{"compound": "SrFeCr2O8", "space_group": "P-3m1", "system": "-2% uniaxial strain along [11-20]", "method": "r²SCAN", "density of states N(E) averaged over approximately EF ± 0.4 eV [states/eV per atom]": 0.242, "spin polarization near the Fermi level [%]": -99.47, "max. atomic spin moment ms [Bohr magnetons]": 3.775, "E(ε) − E(0) [meV per atom]": 1.497, "longitudinal stress in uniaxial tension (+) or compression (−) [GPa]": -1.749}
{"compound": "MgTiFe4", "space_group": "F-43m", "system": "+1% uniaxial strain along [111]", "method": "SCAN+rVV10", "remark": "doubtful", "magnetization M [Bohr magnetons per atom]": 1.10}
{"compound": "K2Au2ZrTe4", "space_group": "C2", "method": "r²SCAN", "E_form [eV per atom]": -0.77}
{"compound": "SnSb3", "space_group": "R-3m", "method": "r²SCAN", "cell length a [angstrom]": 8.617, "c-axis length [angstrom]": 11.46, "crystallographic density Dx [g/cm3]": 6.544, "mean nearest-neighbor separation [angstrom]": 2.902, "shortest distance between tin and a neighbouring atom [angstrom]": 2.981}
{"compound": "CoFe8Pd3", "space_group": "P2/m", "method": "EAM (force field)", "Voigt–Reuss–Hill shear modulus [GPa]": 47.74, "Young's modulus (Voigt–Reuss–Hill average) [GPa]": 129.3, "polycrystalline Poisson's ratio ν (Hill average)": 0.354, "vL (polycrystal) [km/s]": 4.828, "polycrystalline transverse sound velocity [km/s]": 2.296, "elastic Debye temperature θD [K]": 330.4}
{"compound": "ZrTi5C4", "space_group": "P3m1", "method": "MACE-MPA-0 (machine-learned potential)", "lowest q = 0 optical phonon frequency ν_opt (minus sign if imaginary) [cm^-1]": -50.48}
{"compound": "Pt2PdNi4", "space_group": "R3m", "system": "no spin", "method": "HSEsol", "density of states N(E) averaged over approximately EF ± 0.4 eV [states/eV per atom]": 0.976}
{"compound": "post-aragonite CaCO3", "system": "at 4 GPa", "method": "PBEsol", "remark": "doubtful", "conduction-band effective mass [m_0]": 1.73}
{"compound": "CuHgAlTe3", "space_group": "Cm", "method": "PBEsol", "bulk modulus [GPa]": 51}
{"compound": "Ga2Te5", "space_group": "Cmc21", "system": "+1.6% uniaxial strain along [100]", "method": "HSE06+D3", "longest center-to-vertex distance in the Ga coordination polyhedron [angstrom]": 2.688}
{"compound": "TiS3", "space_group": "P2_1/m", "system": "+3% shear strain between [010] and [001]", "method": "rev-vdW-DF2", "computed min. direct gap [eV]": 0.287, "lab value": "unstrained TiS3 (P21/m): band gap = 0.9 eV (77 K, photocurrent spectroscopy)"}
{"compound": "MgZnMo2N4", "space_group": "P-3m1", "system": "-3.6% uniaxial strain along [0001], other dimensions held", "method": "r²SCAN", "conduction-band effective mass [m_0]": 0.52}
{"compound": "scheelite-type ZrGeO4", "system": "-0.5% biaxial strain in the (001) plane", "method": "HSE06", "computed band gap [eV]": 5.90}
{"compound": "Ti4MoIr3", "space_group": "I4/mmm", "method": "PET-OMat-S (machine-learned potential)", "elastic constant C44 [GPa]": 90.04, "polycrystalline Poisson's ratio ν (Hill average)": 0.322, "vL (polycrystal) [km/s]": 5.221, "polycrystalline transverse sound velocity [km/s]": 2.678, "elastic Debye temperature θD [K]": 360.9}
{"compound": "AuSi", "space_group": "P6_3/mmc", "method": "PET-OMat-S (machine-learned potential)", "atomic volume [Å^3/atom]": 18.4}
{"compound": "SnPt4S4Se6", "space_group": "P3m1", "method": "SCAN", "remark": "doubtful: the gap is so narrow that the bands may be crossed or inverted", "computed band gap [eV]": 0.02}
{"compound": "ScTaO4", "space_group": "P21", "system": "+3% shear strain between [100] and [010]", "method": "r²SCAN", "conduction-band effective mass [m_0]": 2.27}
{"compound": "ZrTiNi4Te6", "space_group": "Pm", "method": "rev-vdW-DF2", "atomic volume [Å^3/atom]": 23.0}
{"compound": "Ba2IrCoCd4", "space_group": "Amm2", "method": "LDA", "density of states N(E) averaged over approximately EF ± 0.2 eV [states/eV per atom]": 0.808, "spin polarization near the Fermi level [%]": -27.33, "max. atomic spin moment ms [Bohr magnetons]": 0.798}
{"compound": "Fe3GaZn2", "space_group": "P4/mmm", "method": "PBEsol", "atomic volume [Å^3/atom]": 12.1}
{"compound": "CaRuO4", "space_group": "I4_1/a", "method": "r²SCAN", "remark": "not the ground state", "magnetization M [Bohr magnetons per atom]": 0.33}
{"compound": "TiSn3SSe7", "space_group": "P3m1", "system": "+1.5% biaxial strain in the (0001) plane, other dimensions held", "method": "PBEsol0", "computed min. direct gap [eV]": 1.633}
{"compound": "Y2Pt4CdGa", "space_group": "P-3m1", "method": "HSE06", "density of states N(E) averaged over approximately EF ± 0.2 eV [states/eV per atom]": 0.352}
{"compound": "Zr12ScAl5N6", "space_group": "P-62m", "method": "PET-OMat-S (machine-learned potential)", "atomic volume [Å^3/atom]": 16.8}